Calculated properties

* orthorhombic strontium indium gallium oxide SrInGaO₄ (space group No. 74): N12 mean electron effective mass 0.30 electron masses
* monoclinic lanthanum molybdenum nitride LaMoN₃ (space group No. 11), (001)-plane biaxial strain: -1%: DFT (r2SCAN) mean electron effective mass 0.91 electron masses
* CsAuTeSe2 (space group C2/c): hybrid DFT (HSE06) computed smallest direct gap 1.587 eV, hole mass (harmonic mean over directions) 0.431 m_e
* rhombohedral InGa₃P₂As₂ (space group No. 160), pressurized to 8 GPa: DFT-PBEsol (remark: doubtful) mean electron effective mass 0.19 electron masses
* AgCdF3 (space group Pm-3m): DFT-PBEsol shear modulus (Hill average) 12.59 GPa, Young's modulus (Hill average) 35.71 GPa, elastic constant C11 135.2 GPa, elastic constant C12 40.87 GPa, elastic constant C44 2.87 GPa
* rhombohedral C₃I₃As₃ (space group No. 167), pressurized to 3 GPa: HSE06+D3 computed band gap 1.62 eV
* tetragonal CrFe₅Cu₂ intermetallic (space group No. 139): DFT-PBEsol (remark: doubtful) transverse speed of sound in a polycrystal 3.408 km/s, elastic Debye temperature 511.2 K
* Ba4Pb3O10 (space group I4/mmm): DFT (r2SCAN) density 7.813 g/cm³, mean distance to the nearest neighbour 2.305 Å, lattice constant a 4.314 Å, lattice constant c 30.40 Å, mean distance from the Pb site to its 6 nearest neighbours 2.156 Å [measured: a = 4.287, c = 30.217 Å (neutron powder diffraction)]